| formula | symmetry | system | functional | result | measured |
|---|---|---|---|---|---|
| MgZnSe2 | R3m | temperature: 300 | r2SCAN+rVV10 | maximum directional lattice thermal conductivity at 300 K from the Boltzmann transport equation with r2SCAN 14.29 W/(m K); isotopically pure average lattice thermal conductivity at 300 K (r2SCAN, BTE) 14.54 W/(m K); four-phonon scattering fraction for heat-carrying modes at 300 K from the Boltzmann transport equation with r2SCAN 17.3 %; Λ50 at 300 K (phonon BTE, r2SCAN) 72.8 nm; κL along a at 300 K (BTE, r2SCAN) 14.29 W/(m K); b-axis κl at T = 300 K obtained by solving the BTE with the r²SCAN functional 14.29 W/(m K) | - |
| MgSe2 | Pnnm | temperature: 300 | r2SCAN | maximum directional lattice thermal conductivity at 300 K from the Boltzmann transport equation with r2SCAN 8.85 W/(m K); isotopically pure average lattice thermal conductivity at 300 K (r2SCAN, BTE) 7.12 W/(m K); four-phonon scattering fraction for heat-carrying modes at 300 K from the Boltzmann transport equation with r2SCAN 11.4 %; Λ50 at 300 K (phonon BTE, r2SCAN) 28.3 nm; κL along a at 300 K (BTE, r2SCAN) 6.31 W/(m K); b-axis κl at T = 300 K obtained by solving the BTE with the r²SCAN functional 5.24 W/(m K) | - |
| ZrW2N4 | Pbcn | temperature: 300 | r2SCAN | maximum directional lattice thermal conductivity at 300 K from the Boltzmann transport equation with r2SCAN 35.39 W/(m K); isotopically pure average lattice thermal conductivity at 300 K (r2SCAN, BTE) 27.76 W/(m K); four-phonon scattering fraction for heat-carrying modes at 300 K from the Boltzmann transport equation with r2SCAN 5.3 %; Λ50 at 300 K (phonon BTE, r2SCAN) 67.5 nm; κL along a at 300 K (BTE, r2SCAN) 9.67 W/(m K); b-axis κl at T = 300 K obtained by solving the BTE with the r²SCAN functional 29.64 W/(m K) | - |
| orthorhombic ZnSiN2 | Pna21 | temperature: 300, grain: 20 | r2SCAN | maximum directional lattice thermal conductivity at 300 K from the Boltzmann transport equation with r2SCAN 62.85 W/(m K); isotopically pure average lattice thermal conductivity at 300 K (r2SCAN, BTE) 59.21 W/(m K); four-phonon scattering fraction for heat-carrying modes at 300 K from the Boltzmann transport equation with r2SCAN 3.8 %; Λ50 at 300 K (phonon BTE, r2SCAN) 755.2 nm; κL along a at 300 K (BTE, r2SCAN) 52.38 W/(m K); b-axis κl at T = 300 K obtained by solving the BTE with the r²SCAN functional 56.57 W/(m K) | - |
| Pt16Sn16S15 | R3 | temperature: 300 | r2SCAN | maximum directional lattice thermal conductivity at 300 K from the Boltzmann transport equation with r2SCAN 6.13 W/(m K); isotopically pure average lattice thermal conductivity at 300 K (r2SCAN, BTE) 5.31 W/(m K); four-phonon scattering fraction for heat-carrying modes at 300 K from the Boltzmann transport equation with r2SCAN 3.6 %; Λ50 at 300 K (phonon BTE, r2SCAN) 177.0 nm; κL along a at 300 K (BTE, r2SCAN) 4.79 W/(m K); b-axis κl at T = 300 K obtained by solving the BTE with the r²SCAN functional 4.79 W/(m K) | - |
| LaTiSbO6 | P312 | - | r2SCAN | maximum directional lattice thermal conductivity at 300 K from the Boltzmann transport equation with r2SCAN 5.30 W/(m K) | - |
| TlScSe2 | R-3m | temperature: 300 | r2SCAN+rVV10 | maximum directional lattice thermal conductivity at 300 K from the Boltzmann transport equation with r2SCAN 1.96 W/(m K); isotopically pure average lattice thermal conductivity at 300 K (r2SCAN, BTE) 1.77 W/(m K); four-phonon scattering fraction for heat-carrying modes at 300 K from the Boltzmann transport equation with r2SCAN 23.5 %; Λ50 at 300 K (phonon BTE, r2SCAN) 5.2 nm; κL along a at 300 K (BTE, r2SCAN) 1.96 W/(m K); b-axis κl at T = 300 K obtained by solving the BTE with the r²SCAN functional 1.96 W/(m K) | - |
| antipolar orthorhombic ZrO2 | - | - | r2SCAN | maximum directional lattice thermal conductivity at 300 K from the Boltzmann transport equation with r2SCAN 11.76 W/(m K) | - |
| chalcopyrite AgInS2 | I-42d | temperature: 300 | r2SCAN+rVV10 | maximum directional lattice thermal conductivity at 300 K from the Boltzmann transport equation with r2SCAN 0.71 W/(m K); isotopically pure average lattice thermal conductivity at 300 K (r2SCAN, BTE) 0.70 W/(m K); four-phonon scattering fraction for heat-carrying modes at 300 K from the Boltzmann transport equation with r2SCAN 40.3 %; Λ50 at 300 K (phonon BTE, r2SCAN) 5.3 nm; κL along a at 300 K (BTE, r2SCAN) 0.70 W/(m K); b-axis κl at T = 300 K obtained by solving the BTE with the r²SCAN functional 0.70 W/(m K) | - |
| AgGaTe2 | Pna2_1 | temperature: 300 | r2SCAN | maximum directional lattice thermal conductivity at 300 K from the Boltzmann transport equation with r2SCAN 1.63 W/(m K); isotopically pure average lattice thermal conductivity at 300 K (r2SCAN, BTE) 1.48 W/(m K); four-phonon scattering fraction for heat-carrying modes at 300 K from the Boltzmann transport equation with r2SCAN 22.1 %; Λ50 at 300 K (phonon BTE, r2SCAN) 92.3 nm; κL along a at 300 K (BTE, r2SCAN) 1.31 W/(m K); b-axis κl at T = 300 K obtained by solving the BTE with the r²SCAN functional 1.46 W/(m K) | AgGaTe2 (I-42d): thermal conductivity 1.7 W/(m K) (polycrystal, 300 K) |
| CuZn2Au3Si2Te8 | P-4 | temperature: 300 | r2SCAN | maximum directional lattice thermal conductivity at 300 K from the Boltzmann transport equation with r2SCAN 0.36 W/(m K); isotopically pure average lattice thermal conductivity at 300 K (r2SCAN, BTE) 0.35 W/(m K); four-phonon scattering fraction for heat-carrying modes at 300 K from the Boltzmann transport equation with r2SCAN 23.4 %; Λ50 at 300 K (phonon BTE, r2SCAN) 3.9 nm; κL along a at 300 K (BTE, r2SCAN) 0.36 W/(m K); b-axis κl at T = 300 K obtained by solving the BTE with the r²SCAN functional 0.36 W/(m K) | - |
| GaAsO4 | Cmmm | temperature: 300, grain: 20 | r2SCAN | maximum directional lattice thermal conductivity at 300 K from the Boltzmann transport equation with r2SCAN 41.03 W/(m K); isotopically pure average lattice thermal conductivity at 300 K (r2SCAN, BTE) 30.51 W/(m K); four-phonon scattering fraction for heat-carrying modes at 300 K from the Boltzmann transport equation with r2SCAN 9.0 %; Λ50 at 300 K (phonon BTE, r2SCAN) 47.4 nm; κL along a at 300 K (BTE, r2SCAN) 13.20 W/(m K); b-axis κl at T = 300 K obtained by solving the BTE with the r²SCAN functional 36.38 W/(m K) | - |